Computed values

Formula	Space group	Case	Functional	Result	experimental value
thallium(I) telluride (Tl2Te)	#164	-	PET-OMAD-S (machine-learned potential)	atomic volume 33.5 A^3/atom	Tl2Te (C2/c): volume 32.68 Å³/atom (293 K, diffraction)
MgVO3	Cmcm	-3% biaxial strain in the (010) plane, other dimensions held	DFT-PBEsol	spectral reflectance at 589 nm 9.065 %; refractive index n (λ = 589 nm) 1.799; k (589 nm) 0.282; refractive index n (λ = 193 nm) 2.021; k (193 nm) 1.031	-